Calculated properties

## SnGe9 [Imm2], +1.6% uniaxial strain along [001]
DFT-PBEsol results
volume: 24.1 Å³ per atom

## IGZO [R3m], biaxial ε∥ = -2%, (0001) plane
DFT-PBEsol results
volume: 11.5 Å³ per atom

## Bi4S3Te3 [Cm], +2.4% biaxial strain in the (100) plane
DFT (LDA) results
calculated minimum vertical band gap: 0.333 eV
observed: unstrained Bi2Te1.5S1.5 (alloy, R-3m): band gap = 0.2 eV (ARPES at 10-80 K)

## InTl2SbS4 [P-42c]
PET-OMAD-S (machine-learned potential) results
formation enthalpy: -0.21 eV/atom

## K4SnS4 [P-43m]
GW (G0W0 from PBE) results
calculated band gap: 3.43 eV

## PbCa3F8 [P4/mmm]
DFT (r2SCAN) results
average electron effective mass: 1.29 m₀

## PdPtSi2 [P21/m], biaxial ε∥ = -2%, (010) plane
DFT-PBEsol results
remark: without LO-TO splitting
highest optical phonon frequency at Γ: 400 cm⁻¹

## ordered PbTe0.5S0.5 [Imma]
DFT-PBE results
crystallographic density Dx: 7.557 g/cc
mean distance to the closest neighbouring atom: 3.013 angstrom
lattice parameter along the a axis: 7.655 angstrom
lattice parameter b: 7.859 angstrom
c-axis length: 8.387 angstrom
average distance from the Pb site to its first coordination shell: 3.610 angstrom